DFT results

formula & space group & method & estimated ΔE$_{Stokes}$(Ce³⁺) [eV] & estimated FWHM of each of the two Ce³⁺ emission bands at 300 K [meV] \\
\hline
orthorhombic NaLiCaI$_{4}$ & No. 62 & an estimate of Ce³⁺'s light (PBEsol ΔSCF and a learned potential's force constants) & 0.20 & 169 \\